Calculated properties

formula, symmetry, system, functional, remark, result, lab value
CN2TiV2, #156, -, PET-OMat-S (machine-learned potential), without LO-TO splitting, top zone-centre optical mode 719 1/cm, -
Ta2CrFe, Fm-3m, +3% biaxial strain in the (001) plane, DFT (PBEsol), -, density of states N(E) averaged over approximately EF ± 0.2 eV 0.564 states/eV per atom; Fermi velocity averaged over the Fermi surface 2.692 10⁵ m/s; E_strained − E_unstrained 39.45 meV/atom; mean in-plane stress σ∥ (positive = tensile) 14.26 GPa, -
NbSn2S2Se4, P3m1, -, rSCAN, doubtful: it includes the strain energy of another functional's geometry, enthalpy of formation -0.59 eV/atom, -
RhAl (rhodium aluminide), #123, -, MS0, -, enthalpy of formation -1.24 eV/atom, "RhAl (Pm-3m): formation enthalpy = -212.7 kJ/mol, or -1.102 eV/atom (powder, direct synthesis calorimetry)"
MoPt2, #71, uniaxial strain ε = -3% along [010], HSE06 hybrid DFT, -, density of states N(E) averaged over approximately EF ± 0.2 eV 0.468 states/eV per atom; Fermi velocity averaged over the Fermi surface 6.378 10⁵ m/s; E_strained − E_unstrained 12.55 meV/atom; stress along the uniaxial loading direction (positive for tension) -8.863 GPa, -
Sc2InAl2N5, R-3m, "-3.6% biaxial strain in the (0001) plane, other dimensions held", DFT-LDA, -, calculated minimum direct energy gap 1.329 eV, -
BrCl5GeRb2, #107, -, r2SCAN meta-GGA, -, enthalpy of formation -1.58 eV/atom, -
Co6HfSc4Zr, #139, -, DFT (PBEsol), -, bulk modulus K 134 GPa, -
CuLaS3Sn, #11, "(001) biaxial strain, ε = +2%", DFT (PBEsol), -, E_strained − E_unstrained 3.134 meV/atom; mean in-plane stress σ∥ (positive = tensile) 1.063 GPa, -
TaTi2W3, #38, -, HSE06 hybrid DFT, -, volume per atom 16.3 Å3/atom, -
Mn6GaSn2Si3, Cmmm, at 8 GPa, r2SCAN meta-GGA, -, magnetic moment 0.77 μ_B/atom, -
cubic titanium trialuminide, -, "[110], [001] shear strain component = +4.5%", r2SCAN meta-GGA, -, avg. NN distance rNN 2.753 Å; shortest center-to-vertex distance in the Al coordination polyhedron 2.753 Å; longest Al bond length in the first coordination shell 2.842 Å, -